DFT results

Formula	Space group	System	Theory	Remark	Result	observed
SnHfO$_{4}$(001) surface	P2$_{1}$/c, No. 14	10.8 Å thick film	PBE0@PBE	-	calculated electronic band gap 4.67 eV	-
Ga2SeS	Cm	sheet, 1 layer	PBE0@PBE	-	ionisation energy 6.88 eV	-
Sb$_{2}$OS$_{2}$	C2/m, No. 12	2D sheet, 1-layer	PET-OMAD-S+D3(BJ) (machine-learned potential)	-	cleaving energy 0.71 J/m^2	-
Pb$_{2}$Ag$_{5}$O$_{6}$	P-31m, No. 162	nitrogen incorporated on the oxygen sublattice, with 5.56% nitrogen	LDA	-	density of states N(E) averaged over approximately E$_{F}$ ± 0.4 eV 0.092 states/eV per atom	-
ZrSb	-	(001)-oriented slab, thickness ~8 Å, Ga replacing the outermost Sb atoms	r²SCAN	-	workfunction 3.55 eV	-
Zn2PI	R3m	sheet, 3 layers	rev-vdW-DF2	-	direction-averaged hole mass m$_{h}$ (harmonic mean) 0.171 m0	-
CrBr3	R-3	-	LDA	-	volume 24.7 Å3/atom	volume = 25.74 Å³/atom (diffraction)
InCuSTe(11-20) surface	R3m, No. 160	6.3 Å thick film	PBEsol	-	mean nearest-neighbour (NN) spacing 2.377 Å; extent of the slab's atomic coordinates along the surface normal 4.821 Å; minimum distance between any two atoms 2.210 Å	-
Sn$_{4}$C$_{3}$Ge(11-20) surface	P3m1, No. 156	5.6 Å thick film	PBE	-	mean nearest-neighbour (NN) spacing 2.097 Å; extent of the slab's atomic coordinates along the surface normal 4.936 Å; minimum distance between any two atoms 1.328 Å	-
Al$_{2}$PAs	R3m, No. 160	neutral aluminum vacancy (next to 1 As and 3 P), 28-atom supercell	PBE+D3	doubtful: the moment doesn't fit the electron count, so bands are partly filled on this k-mesh	net spin magnetic moment per cell 2.031 μ_B; largest single-site spin moment (m$_{max}$) 0.358 μ_B	-
ZnTlY$_{3}$As$_{4}$	P-43m, No. 215	-	PET-OMat-S (machine-learned potential)	-	G$_{VRH}$ 5.99 GPa; Young's modulus E in the Hill approximation 17.03 GPa; C11 52.21 GPa; C12 28.83 GPa; C44 3.69 GPa; largest normal-mode wavenumber at the simulation cell's Brillouin-zone center 202.0 cm-1	-
CdTe(110) surface	-	6.9 Å thick film	HSE06@PBE	-	calculated minimum direct band gap 2.223 eV	bulk CdTe (F-43m): band gap = 1.45 eV (298 K)
Ti$_{6}$ZrHfN$_{8}$	Amm2, No. 38	-	revPBE	-	density of states N(E) averaged over approximately E$_{F}$ ± 0.4 eV 0.422 states/eV per atom; energy relative to the composition-weighted average of ZrTi$_{3}$N$_{4}$ and HfTi$_{3}$N$_{4}$ in their Cmmm forms -0.373 meV per atom	-
TaAsP	Cm	-	PBEsol	-	volume 16.7 Å3/atom	-
Zn$_{3}$Cd$_{3}$Se$_{3}$TeS$_{2}$	Cm, No. 8	-	PBEsol	-	crystal density 5.377 g/cm^3; mean nearest-neighbour (NN) spacing 2.459 Å; lattice parameter along the a axis 7.102 Å; lattice constant b 12.32 Å; length of lattice vector c 7.185 Å; conventional unit-cell parameter β 109.1 °	-
Li3As	Fm-3m	(110) surface, 19.5 Å film	HSE03	-	calculated minimum direct band gap 1.639 eV	-
AlBNAs	Cm	(010) surface, 5.3 Å film	PET-MAD-S 1.6 (machine-learned potential)	-	surface formation energy 0.49 J/m^2	-
barium tin tetrafluoride	No. 129	-	r2SCAN+D3(BJ)	-	direction-averaged hole mass m$_{h}$ (harmonic mean) 2.061 m0	-
antiperovskite Sr3SnO	Pm-3m	Sb substituting for Sn, 1 in 7	AM05	doubtful: it includes the strain energy of another functional's geometry	energy of substitution -0.40 eV	-
MoTiN	Imma, No. 74	-	SevenNet-l3i5 (machine-learned potential)	-	softest optical mode frequency at q = 0 (negative if unstable) 135.2 cm-1	-
SnAg$_{3}$(100) surface	Pmmn, No. 59	4.7 Å thick film	PBE	-	density of states N(E) averaged over approximately E$_{F}$ ± 0.2 eV 0.488 states/eV per atom	-
Bi$_{2}$Mg$_{2}$Ca	-	(11-20)-oriented slab, around 10 Å in thickness	HSE06	-	calculated minimum direct band gap 1.078 eV	-
Sn3Si2GeO12	P2	-	r²SCAN	-	largest normal-mode wavenumber at the simulation cell's Brillouin-zone center 1033 cm-1	-
pilsenite (Bi$_{4}$Te$_{3}$)	-	-	PBE+D3	-	calculated electronic band gap 0.00 eV	-